Computed values

In2WO5 [P21/c] was studied in DFT-r2SCAN, where its crystallographic density Dx equals 7.30 g/cm^3 and its cohesive energy of the solid equals 5.28 eV per atom.

As measured, LaMnSi2 (Cmcm) has an ordered moment of 2.07 μB (for Mn, 2 K, neutron powder diffraction) and a net moment of 0.45 μB/atom (extrapolated to infinite field, at 4.2 K, by magnetic measurements, on a polycrystal). LaMnSi2 [Cmcm] was studied in DFT-r2SCAN, where its maximum local moment m_max equals 3.50 μB, its μ_0M_s equals 0.00 T, its magnitude of the spin polarisation of the Fermi-level density of states equals 0.00 % and its E(lowest non-FM order) − E(FM) equals -81 meV per magnetic atom.

Within r2SCAN+rVV10, MoTe [Pnma] is found to have a net magnetization of 0.00 μB/atom.

Within DFT-r2SCAN, Mg3GeO5 [P63/mmc] is found to have a ΔEf of -2.37 eV per atom.

Within r2SCAN+rVV10, Cu4(SO4)Te [P213] is found to have a crystallographic density Dx of 5.60 g/cm^3, a signed distance to the hull of all other phases (positive above) of 117 meV atom⁻¹ and a cohesive energy of the solid of 4.01 eV per atom.

Within r2SCAN+rVV10, Au4PCl [P3] is found to have an atomic volume of 20.5 Å³/atom.

Within HSE06 with spin-orbit coupling, Y3ZrO6 [R-3] is found to have a difference between the direct and fundamental band gaps (HSE06+SOC) of 0.63 eV and a HSE06 energy gap without minus with spin-orbit interaction of 0.00 eV.

Within r2SCAN+rVV10, Ag2ScCl7 [P4/mmm] is found to have a ΔEf of -1.26 eV per atom.

The (10-10) surface plane of Hf2VRu3 [P-3m1] was studied in DFT-r2SCAN, where its WF equals 3.42 eV.

ZnGa2S4 [Imma] was studied in DFT-r2SCAN, where its atomic volume equals 18.6 Å³/atom.

Within r2SCAN+rVV10, In5C10F8 [P-1] (no spin) is found to have an atomic volume of 13.9 Å³/atom.

Within r2SCAN+rVV10, La2Zn3P4 [P21/m] is found to have a ΔEf of -1.00 eV per atom.

Within r2SCAN+rVV10, Sc2V3Sb4 [P63/mmc] (remark: the magnetic order is undecided) is found to have a maximum local moment m_max of 1.07 μB, a μ_0M_s of 0.03 T and a magnitude of the spin polarisation of the Fermi-level density of states of 9 %.

In the lab, VO2 (monoclinic M1, P21/c) shows a bulk modulus of 194 GPa (single crystal, 300 K, single-crystal XRD equation of state). VO2 [P4/nmm] was studied in r2SCAN+U, where its bulk modulus B0 equals 75 GPa.

LaGaTe3 [Pnma] was studied in r2SCAN+rVV10, where its atomic volume equals 28.7 Å³/atom.

Ca21Bi8Br18 [Fm-3m] was studied in DFT-r2SCAN, where its ΔEf equals -1.78 eV per atom.